DFT results

compound; symmetry; system; method; remark; result; experiment
niobium vanadium oxide NbVO₅; C2/m, #12; Ti-on-Nb substitution, site fraction 1/6; HSE06+D3(BJ); doubtful; calculated max. energy gap near EF 2.216 eV; -
lanthanum titanium oxide La₄Ti₃O₁₂; R3̄, #148; Sn-on-Ti substitution (site 2 of 2), site fraction 1/6; HSE06; -; "calculated max. energy gap near EF 4.684 eV; calculated E_LUMO − E_HOMO 4.684 eV"; undoped La4Ti3O12 (R-3): band gap = 3.95 eV (powder, diffuse reflectance onset)
ZnRa₂TeO₆; Fm3̄m, #225; Ga-on-Zn substitution, site fraction 1/4; r²SCAN; -; "calculated max. energy gap near EF 0.583 eV; calculated E_LUMO − E_HOMO 0.000 eV"; -
potassium lithium aluminum hydride K₂LiAlH₆; Fm3̄m, #225; neutral H-site vacancy, 40 atoms per supercell; RS-DDH; doubtful; calculated max. energy gap near EF 1.878 eV; -
tantalum vanadium oxide TaVO₅; Pnma, #62; Hf-on-Ta substitution, site fraction 1/4; r²SCAN; -; "calculated max. energy gap near EF 2.602 eV; calculated E_LUMO − E_HOMO 0.000 eV"; -
SrSiO3; Pm-3m; -; PBEsol+SOC; -; "calculated max. energy gap near EF 2.865 eV; calculated E_LUMO − E_HOMO 2.865 eV"; -
potassium thallium gallium fluoride K₂TlGaF₆; R3̄, #148; Br-on-F substitution, site fraction 1/18; PBEsol; -; "calculated max. energy gap near EF 4.427 eV; calculated E_LUMO − E_HOMO 4.427 eV"; -
ReSTe; I4̄m2, #119; Pt-on-Re substitution, site fraction 1/8; HSE06; -; "calculated max. energy gap near EF 0.224 eV; calculated E_LUMO − E_HOMO 0.000 eV"; -